We ran PBEsol on B2 MgY (space group Pm-3m) and found that its cell length a is 3.758 angstrom, its mass per unit volume is 3.542 g cm⁻³, its average nearest-neighbor distance is 3.255 angstrom, its shortest bond length from Mg to its first coordination sphere is 3.255 angstrom and its longest Mg bond length in the first coordination shell is 3.255 angstrom. Experiment gives it a = 3.789 Å (diffraction).

When K₂PtBr₄ (space group P4/mmm) (+1% (001) biaxial strain) is calculated with r²SCAN, the cell length a is 7.481 angstrom, the c-axis length is 4.308 angstrom, the mass per unit volume is 4.084 g cm⁻³, the average nearest-neighbor distance is 2.730 angstrom, the shortest bond length from K to its first coordination sphere is 3.416 angstrom and the longest K bond length in the first coordination shell is 3.416 angstrom. Measurements on unstrained K2PtBr4 (P4/mmm) find a = 7.35, c = 4.326 Å (cell quoted from ICSD 6063).

We ran r²SCAN on GaBAsSb (space group R3m) and found that its cell length a is 3.856 angstrom, its c-axis length is 19.12 angstrom, its mass per unit volume is 5.609 g cm⁻³, its average nearest-neighbor distance is 2.229 angstrom, its shortest bond length from As to its first coordination sphere is 2.082 angstrom and its longest As bond length in the first coordination shell is 2.082 angstrom.

We ran PBEsol on BaAlGeH (space group P3m1) (at 8 GPa) and found that its cell length a is 4.232 angstrom, its c-axis length is 4.683 angstrom, its mass per unit volume is 5.441 g cm⁻³, its average nearest-neighbor distance is 2.104 angstrom, its shortest bond length from Al to its first coordination sphere is 1.733 angstrom and its longest Al bond length in the first coordination shell is 1.733 angstrom. Experimentally, BaAlGeH (P3m1) at ambient pressure has a = 4.345 Å (powder diffraction).

We ran PBEsol on Lu (space group P6₃/mmc) and found that its cell length a is 3.447 angstrom, its c-axis length is 5.345 angstrom, its mass per unit volume is 10.56 g cm⁻³, its average nearest-neighbor distance is 3.332 angstrom, its shortest bond length from Lu to its first coordination sphere is 3.332 angstrom and its longest Lu bond length in the first coordination shell is 3.447 angstrom. Experimentally, Lu (P63/mmc) has a = 3.5, c = 5.55 Å (hcp, 298 K) and a density of 9.85 g/cm³ (hcp, 293 K).

We ran PBEsol on 3R-InCuO₂ and found that its cell length a is 3.310 angstrom, its c-axis length is 17.31 angstrom, its mass per unit volume is 6.381 g cm⁻³, its average nearest-neighbor distance is 1.915 angstrom and its average distance from In to its 6 nearest neighbors is 2.185 angstrom. As measured, it has a = 3.292, c = 17.388 Å (diffraction).

We ran PBEsol on AlBN₂ (space group R3m) (+1.6% (0001) biaxial strain) and found that its cell length a is 2.893 angstrom, its c-axis length is 13.96 angstrom, its mass per unit volume is 3.242 g cm⁻³, its average nearest-neighbor distance is 1.652 angstrom, its shortest bond length from B to its first coordination sphere is 1.517 angstrom and its longest B bond length in the first coordination shell is 1.517 angstrom.

When B1 BaSe (pressure: 6 GPa) is calculated with PBEsol, the cell length a is 6.304 angstrom, the mass per unit volume is 5.735 g cm⁻³, the average nearest-neighbor distance is 3.152 angstrom, the shortest bond length from Se to its first coordination sphere is 3.152 angstrom, the longest Se bond length in the first coordination shell is 3.152 angstrom and the relative volume variation is -10.86 %. Measurements on BaSe (B1, Fm-3m) at ambient pressure find a density of 5.02 g/cm³. Measurements on BaSe (cubic, Fm-3m) at ambient pressure find a = 6.6 Å (298 K).

When ordered Sc₀.₅In₀.₅N (space group P4/mmm) (-3% (001) biaxial strain) is calculated with PBEsol, the cell length a is 3.117 angstrom, the c-axis length is 4.721 angstrom, the mass per unit volume is 6.798 g cm⁻³, the average nearest-neighbor distance is 2.204 angstrom, the shortest bond length from N to its first coordination sphere is 2.204 angstrom and the longest N bond length in the first coordination shell is 2.361 angstrom.

When 2H-LiNbS2 (space group P63/mmc) is calculated with PBEsol, the cell length a is 3.329 angstrom, the c-axis length is 12.80 angstrom, the mass per unit volume is 4.435 g cm⁻³, the average nearest-neighbor distance is 2.489 angstrom, the shortest bond length from Nb to its first coordination sphere is 2.478 angstrom and the longest Nb bond length in the first coordination shell is 2.478 angstrom. As measured, it has a = 3.331, c = 12.9 Å (diffraction).

We ran PBEsol on tetragonal MgH₂ and found that its cell length a is 4.469 angstrom, its c-axis length is 3.005 angstrom, its mass per unit volume is 1.456 g cm⁻³ and its average nearest-neighbor distance is 1.925 angstrom. Measurements on it find a = 4.501, c = 3.01 Å (α, rutile) and a density of 1.45 g/cm³.

We ran PBEsol on rock-salt KBr and found that its cell length a is 6.556 angstrom, its mass per unit volume is 2.805 g cm⁻³, its average nearest-neighbor distance is 3.278 angstrom, its shortest bond length from K to its first coordination sphere is 3.278 angstrom and its longest K bond length in the first coordination shell is 3.278 angstrom. In the lab, it shows a = 6.597 Å (rock salt) and a density of 2.75 g/cm³ (NaCl type, 293 K, X-ray).

We ran r²SCAN on cubic perovskite CsHgF3 (space group Pm-3m) (at 10 GPa) and found that its cell length a is 4.415 angstrom, its mass per unit volume is 7.533 g cm⁻³, its average nearest-neighbor distance is 2.391 angstrom, its shortest bond length from F to its first coordination sphere is 2.208 angstrom, its longest F bond length in the first coordination shell is 2.208 angstrom and its relative volume variation is -11.39 %. Experimentally, CsHgF3 (cubic perovskite, Pm-3m) at ambient pressure has a = 4.57 Å.

We ran PBEsol on Li₃Ga₂ (space group R-3m) and found that its cell length a is 4.306 angstrom, its c-axis length is 13.68 angstrom, its mass per unit volume is 3.634 g cm⁻³, its average nearest-neighbor distance is 2.638 angstrom, its shortest bond length from Li to its first coordination sphere is 2.630 angstrom and its longest Li bond length in the first coordination shell is 3.147 angstrom. As measured, it has a = 4.367, c = 13.896 Å (Al2Li3 type).

When C (space group Fd-3m) (pressure: 8 GPa) is calculated with PBEsol, the cell length a is 3.536 angstrom, the mass per unit volume is 3.608 g cm⁻³, the average nearest-neighbor distance is 1.531 angstrom, the shortest bond length from C to its first coordination sphere is 1.531 angstrom, the longest C bond length in the first coordination shell is 1.531 angstrom and the relative volume variation is -1.704 %. In experiments on C (Fd-3m) at ambient pressure, a = 3.567 Å (313 K, diffraction). In experiments on C (diamond, Fd-3m) at ambient pressure, the density is 3.52 g/cm³ (300 K).

We ran r²SCAN on CsO (space group Immm) and found that its cell length a is 4.331 angstrom, its b-axis lattice constant is 6.459 angstrom, its c-axis length is 7.558 angstrom, its mass per unit volume is 4.677 g cm⁻³, its average nearest-neighbor distance is 2.232 angstrom and its shortest bond length from O to its first coordination sphere is 1.511 angstrom. Experimentally, it has a = 4.322, b = 6.43, c = 7.517 Å (diffraction, on the paper's own axes) and a density of 4.74 g/cm³ (powder, X-ray density).

When ordered Sc₀.₅Al₀.₅N (space group P3m1) (-1.5% (0001) biaxial strain) is calculated with PBEsol, the cell length a is 3.278 angstrom, the c-axis length is 5.208 angstrom, the mass per unit volume is 3.425 g cm⁻³, the average nearest-neighbor distance is 1.934 angstrom, the shortest bond length from Al to its first coordination sphere is 1.883 angstrom and the longest Al bond length in the first coordination shell is 1.961 angstrom.

When L12 PtCu₃ is calculated with PBEsol, the cell length a is 3.669 angstrom, the mass per unit volume is 12.96 g cm⁻³, the average nearest-neighbor distance is 2.595 angstrom and the average distance from Pt to its 12 nearest neighbors is 2.595 angstrom. In experiments on it, a = 3.682 Å (ordered Cu3Au type).

When ZnSiN₂ (space group P3m1) is calculated with PBEsol, the cell length a is 3.041 angstrom, the c-axis length is 5.206 angstrom, the mass per unit volume is 4.839 g cm⁻³, the average nearest-neighbor distance is 1.779 angstrom, the shortest bond length from N to its first coordination sphere is 1.653 angstrom and the longest N bond length in the first coordination shell is 2.080 angstrom.

We ran r²SCAN on 2H-Si₀.₅Ge₀.₅ (-1.6% (0001) biaxial strain) and found that its cell length a is 3.841 angstrom, its c-axis length is 6.481 angstrom, its mass per unit volume is 4.040 g cm⁻³, its average nearest-neighbor distance is 2.369 angstrom, its shortest bond length from Ge to its first coordination sphere is 2.369 angstrom and its longest Ge bond length in the first coordination shell is 2.406 angstrom.

We ran PBEsol on face-centered cubic Ag (pressure: 3 GPa) and found that its cell length a is 4.023 angstrom, its mass per unit volume is 11.01 g cm⁻³, its average nearest-neighbor distance is 2.845 angstrom, its shortest bond length from Ag to its first coordination sphere is 2.845 angstrom, its longest Ag bond length in the first coordination shell is 2.845 angstrom and its relative volume variation is -2.329 %. As measured, Ag (cubic close-packed, Fm-3m) at ambient pressure has a density of 10.5 g/cm³. As measured, Ag (fcc, Fm-3m) at ambient pressure has a = 4.086 Å.

When δ-TiH₂ is calculated with PBEsol, the cell length a is 4.376 angstrom, the mass per unit volume is 3.954 g cm⁻³, the average nearest-neighbor distance is 1.895 angstrom, the shortest bond length from H to its first coordination sphere is 1.895 angstrom and the longest H bond length in the first coordination shell is 1.895 angstrom. Measurements on it find a = 4.44 Å (fcc) and a density of 3.752 g/cm³ (fcc).

When antifluorite Na2S (space group Fm-3m) is calculated with PBEsol, the cell length a is 6.509 angstrom, the mass per unit volume is 1.879 g cm⁻³, the average nearest-neighbor distance is 2.819 angstrom, the shortest bond length from S to its first coordination sphere is 2.819 angstrom and the longest S bond length in the first coordination shell is 2.819 angstrom. Measurements on it find a = 6.53 Å (fluorite, X-ray diffraction) and a density of 1.86 g/cm³ (printed as specific gravity).

We ran PBEsol on GaBP₂ (space group P3m1) (+1.2% (0001) biaxial strain) and found that its cell length a is 3.530 angstrom, its c-axis length is 5.889 angstrom, its mass per unit volume is 3.723 g cm⁻³, its average nearest-neighbor distance is 2.084 angstrom, its shortest bond length from P to its first coordination sphere is 1.976 angstrom and its longest P bond length in the first coordination shell is 2.336 angstrom.

We ran PBEsol on rock-salt MgSe (space group Fm-3m) and found that its cell length a is 5.450 angstrom, its mass per unit volume is 4.239 g cm⁻³, its average nearest-neighbor distance is 2.725 angstrom, its shortest bond length from Se to its first coordination sphere is 2.725 angstrom and its longest Se bond length in the first coordination shell is 2.725 angstrom. Measurements on it find a = 5.462 Å (rock salt) and a density of 4.21 g/cm³ (rock salt).

When AlBAs₂ (space group P-4m2) (+2% (001) biaxial strain) is calculated with PBEsol, the cell length a is 3.715 angstrom, the c-axis length is 5.342 angstrom, the mass per unit volume is 4.227 g cm⁻³, the average nearest-neighbor distance is 2.234 angstrom, the shortest bond length from Al to its first coordination sphere is 2.413 angstrom and the longest Al bond length in the first coordination shell is 2.413 angstrom.

When rock-salt SrSe (space group Fm-3m) is calculated with PBEsol, the cell length a is 6.190 angstrom, the mass per unit volume is 4.665 g cm⁻³, the average nearest-neighbor distance is 3.095 angstrom, the shortest bond length from Se to its first coordination sphere is 3.095 angstrom and the longest Se bond length in the first coordination shell is 3.095 angstrom. In experiments on SrSe (Fm-3m), a = 6.243 Å (NaCl type, 298 K) and the density is 4.54 g/cm³.

We ran PBEsol on Ti₂CSn MAX phase (space group P6₃/mmc) (+1% axial strain in the [0001] direction) and found that its cell length a is 3.133 angstrom, its c-axis length is 13.77 angstrom, its mass per unit volume is 6.426 g cm⁻³, its average nearest-neighbor distance is 2.330 angstrom, its shortest bond length from Ti to its first coordination sphere is 2.123 angstrom and its longest Ti bond length in the first coordination shell is 2.123 angstrom. Experimentally, unstrained Ti2CSn (P63/mmc) has a = 3.163, c = 13.675 Å and a density of 6.36 g/cm³.

When NiSi₃P₄ (space group I-42m) is calculated with r²SCAN, the cell length a is 5.163 angstrom, the c-axis length is 10.36 angstrom, the mass per unit volume is 3.209 g cm⁻³, the average nearest-neighbor distance is 2.194 angstrom, the shortest bond length from Ni to its first coordination sphere is 2.150 angstrom and the longest Ni bond length in the first coordination shell is 2.150 angstrom. Experiment gives it a = 5.155, c = 10.345 Å (tetragonal famatinite type, 300 K, powder XRD).

When beta-SrCN2 (space group R-3m) (-0.8% biaxial strain in the (0001) plane) is calculated with PBEsol, the cell length a is 3.914 angstrom, the c-axis length is 15.15 angstrom, the mass per unit volume is 3.164 g cm⁻³, the average nearest-neighbor distance is 1.578 angstrom, the shortest bond length from Sr to its first coordination sphere is 2.601 angstrom and the longest Sr bond length in the first coordination shell is 2.601 angstrom. In experiments on unstrained SrCN2 (R-3m), a = 3.973, c = 15.028 Å (293 K, diffraction).

We ran PBEsol on BaCd (space group R-3m) and found that its cell length a is 5.871 angstrom, its c-axis length is 7.186 angstrom, its mass per unit volume is 5.801 g cm⁻³, its average nearest-neighbor distance is 3.593 angstrom and its average distance from Cd to its 8 nearest neighbors is 3.594 angstrom.

When InAl₂PAs₂ (space group P3m1) (-1.5% axial strain in the [1-100] direction) is calculated with PBEsol, the cell length a is 4.018 angstrom, the c-axis length is 9.996 angstrom, the mass per unit volume is 4.112 g cm⁻³, the average nearest-neighbor distance is 2.439 angstrom, the shortest bond length from P to its first coordination sphere is 2.375 angstrom and the longest P bond length in the first coordination shell is 2.441 angstrom.